Within DFT (r2SCAN), akimotoite (magnesium metasilicate) (space group R-3) is found to have a V/N of 8.8 Å^3/atom. In the lab, MgSiO3 (R-3) shows a volume of 8.75 Å³/atom (diffraction).

Within DFT (r2SCAN), Zn2Ti4N3 (space group P-3m1) is found to have a V/N of 11.7 Å^3/atom.

Within DFT (r2SCAN), MnP-type iridium monosilicide (space group Pnma) is found to have a V/N of 14.1 Å^3/atom. When it is measured, the volume is 13.99 Å³/atom (diffraction).

Within DFT (r2SCAN), SnInPt2La2Ge2 (space group Amm2) is found to have a V/N of 23.0 Å^3/atom.

indium antimonate (space group I41md) was studied in r²SCAN+rVV10, where its V/N equals 12.2 Å^3/atom.

NbSnS2 (space group P-3m1) was studied in DFT (r2SCAN), where its V/N equals 21.4 Å^3/atom. Measurements on NbSnS2 (P63/mmc) find a volume of 20.78 Å³/atom (diffraction).

AlTiPd2 (space group P63/mmc) was studied in DFT (r2SCAN), where its V/N equals 15.8 Å^3/atom.

Within DFT (r2SCAN), SrCdZnF6 (space group Cmc21) is found to have a V/N of 13.5 Å^3/atom.

Within DFT-PBE, ThLa3N4 (space group R-3m) is found to have a V/N of 18.4 Å^3/atom.

IrNb3 (space group Pm-3n) was studied in DFT (r2SCAN), where its V/N equals 17.1 Å^3/atom. Experiment gives it a volume of 16.89 Å³/atom (diffraction).

Within DFT (r2SCAN), Pt2BaGe2 (space group I4/mmm) is found to have a V/N of 22.6 Å^3/atom.

Within DFT (r2SCAN), PbHf2B (space group P63/mmc) is found to have a V/N of 19.2 Å^3/atom.